formula & space group & system & observed & theory & result \\
\hline
rhombohedral KLaS2 & R-3m & holes & - & r²SCAN + spin-orbit coupling & thermoelectric power at 300 K and a carrier density of 1e+18 cm⁻³ 601 μV/K; thermoelectric power at 300 K and a carrier density of 1e+19 cm⁻³ 407 μV/K; thermoelectric power at 300 K and a carrier density of 1e+20 cm⁻³ 243 μV/K; thermoelectric power at 300 K and a carrier density of 1e+21 cm⁻³ 156 μV/K \\
Sr2MnSi2O7 & P-421m & at 300 K & - & r²SCAN+U & median mean free path of heat-carrying phonons 15 nm; median vg (heat carriers) 2.9 km/s; thermal-conductivity-weighted median phonon lifetime 5.1 ps \\
Bi2MgPtO6 & P21/c & holes & - & r²SCAN + spin-orbit coupling & thermoelectric power at 900 K and a carrier density of 1e+18 cm⁻³ 807 μV/K; thermoelectric power at 900 K and a carrier density of 1e+19 cm⁻³ 610 μV/K; thermoelectric power at 900 K and a carrier density of 1e+20 cm⁻³ 412 μV/K; thermoelectric power at 900 K and a carrier density of 1e+21 cm⁻³ 218 μV/K \\
K2Pb(SO4)2 & R-3m & - & - & r2SCAN & average K vibrational frequency ωav 135 cm^-1; average Pb vibrational frequency ωav 57 cm^-1; average S vibrational frequency ωav 668 cm^-1; average O vibrational frequency ωav 483 cm^-1 \\
tetragonal CaTiO3 & - & holes & - & HSE06 + spin-orbit coupling & maximum power factor divided by relaxation time at 300 K 30 ×10¹⁰ W/(m K² s); maximum power factor divided by relaxation time at 600 K 65 ×10¹⁰ W/(m K² s); maximum power factor divided by relaxation time at 900 K 87 ×10¹⁰ W/(m K² s) \\
monoclinic In2Te2Se & Cc & holes & - & r²SCAN + spin-orbit coupling & thermoelectric power at 300 K and a carrier density of 1e+18 cm⁻³ 428 μV/K; thermoelectric power at 300 K and a carrier density of 1e+19 cm⁻³ 243 μV/K; thermoelectric power at 300 K and a carrier density of 1e+20 cm⁻³ 116 μV/K; thermoelectric power at 300 K and a carrier density of 1e+21 cm⁻³ 39 μV/K \\
hexagonal La7Pd3 & P6_3mc & - & resistivity 201.1 μΩ cm (hexagonal Th7Fe3-type, 300 K, electrical transport) & r2SCAN & ρ(300 K) 310.0 micro-ohm cm \\
cubic Mg3Ni2Al & Fd-3m & - & - & r2SCAN & TCR at 300 K 0.38 % per K; 77 K resistivity 1.2 micro-ohm cm; resistivity of a 8 nm nanowire along the most favorable of the three axes at 300 K 27 micro-ohm cm; current-weighted carrier mean free path ℓ (300 K) 15 nm; transport relaxation time τtr (Drude model, 300 K) 25 fs; κel at 300 K from the Wiedemann–Franz relation 74 W/mK \\